First-principles data

Q: What does r²SCAN+rVV10 give for AgSrTeF (P4/nmm)?
A: The surface energy γ of the (001) face with its energetically favored termination is 0.588 J/m2 and the electron work function ϕ of the (001) facet in its energetically favoured termination is 5.60 eV.

Q: What does r²SCAN+rVV10 give for Mg24Zn7TiTe32 (P-43m)?
A: The modulus of elasticity in shear is 15 GPa and the elastic modulus (E) is 39 GPa.

Q: What does r²SCAN+rVV10 give for RhI3 (C2/m)?
A: The E_f is -0.35 eV/atom.
When it is measured, the formation enthalpy is -40 kcal/mol (298 K).

Task: estimate the r²SCAN+rVV10 result for monoclinic VLiO3.
Answer: mass density 3.10 g cm⁻³, formation energy ΔEcp relative to the most competing phases 17 meV/atom and atomisation energy per atom 5.56 eV/atom
As measured, it has a density of 3.0005 g/cm³ (monoclinic).

Q: What does r2SCAN give for Bi2Ca4O9 (P-3c1)?
A: The r2SCAN-calculated ε_inf is 4.05.

Task: estimate the r2SCAN result for a (116)-oriented surface of Ni7TaP2 (I4/mmm) (spin-paired calculation).
Answer: surface formation energy 1.65 J/m2

Task: estimate the r2SCAN result for ErPt2Si (Pnma).
Answer: bulk modulus B 165 GPa

Q: What does r2SCAN give for Sn5Rh3Tb2 (Cmc2_1)?
A: The mean atomic volume is 21.1 Å^3/atom.

Q: What does r²SCANh give for Ti5ThMg4O16 (Cm)?
A: The calculated energy gap is 3.22 eV.

Task: estimate the r²SCAN+rVV10 result for a (011)-oriented surface of InAgTeSe (I2_12_12_1) (remark: perhaps lowered by a distortion).
Answer: surface formation energy 0.40 J/m2

Task: estimate the r²SCANh result for Zn8Ge4Si4AsP15 (P1).
Answer: calculated band gap in the presence of spin-orbit coupling 1.88 eV, mass density 3.90 g cm⁻³ and formation energy ΔEcp relative to the most competing phases 4 meV/atom

Task: estimate the a hydrogen-like model (on r²SCAN's band mass) result for Li on Zn's site in Cu2ZnSiTe2S2 (C2) (remark: a hydrogen-like estimate).
Answer: acceptor ionization energy ΔEA from the valence band edge 0.08 eV and deepest defect energy level (above the VBM or below the CBM, whichever is closer) 0.08 eV

Q: What does r2SCAN give for Ti2ZnIn (P4/mmm)?
A: The E_f is -0.28 eV/atom.

Q: What does r2SCAN give for GaCo3 (Fm-3m)?
A: The mass density is 8.96 g cm⁻³, the formation energy ΔEcp relative to the most competing phases is 11 meV/atom, the atomisation energy per atom is 4.34 eV/atom and the Fermi-level density of states is 0.76 per eV per atom.

Task: estimate the the study of a defect (r²SCAN, against HSE06's band edges, with one trapped carrier's self-interaction removed) result for a P substitutional on S in B3 BeS.
Answer: defect formation energy for a midgap Fermi level, minimized over the allowed atomic chemical potentials 1.02 eV

Task: estimate the HSE06 result for K2SnO6H6 (R-3).
Answer: mean atomic volume 10.7 Å^3/atom
As measured, it has a volume of 10.55 Å³/atom (diffraction).

Q: What does r²SCAN+rVV10 give for InSn2Br5 (I4/mcm)?
A: The E_f is -0.81 eV/atom.

Q: What does r2SCAN give for Ga3SiCN3 (Pm)?
A: The E_f is -0.58 eV/atom.

Task: estimate the r2SCAN result for a (10-2)-oriented surface of Pd3NiSi4 (P2_1/m) (spin-paired calculation).
Answer: work function φ 4.75 eV

Q: What does r2SCAN give for the (011) surface of NbGe (Immm)?
A: The surface formation energy is 1.53 J/m2.

Task: estimate the r2SCAN result for ordered AlSb0.5As0.5 (I-42d).
Answer: mean atomic volume 26.0 Å^3/atom

Q: What does r²SCAN+rVV10 give for Al2MnSi (P6_3/mmc)?
A: The mean atomic volume is 13.6 Å^3/atom.

Q: What does r²SCAN+rVV10 give for LiTeBr4 (Cccm)?
A: The magnetic moment per atom is 0.00 μB/atom.

Q: What does r²SCAN+rVV10 give for Hg7NiAs8P8 (P1)?
A: The E_f is 0.10 eV/atom.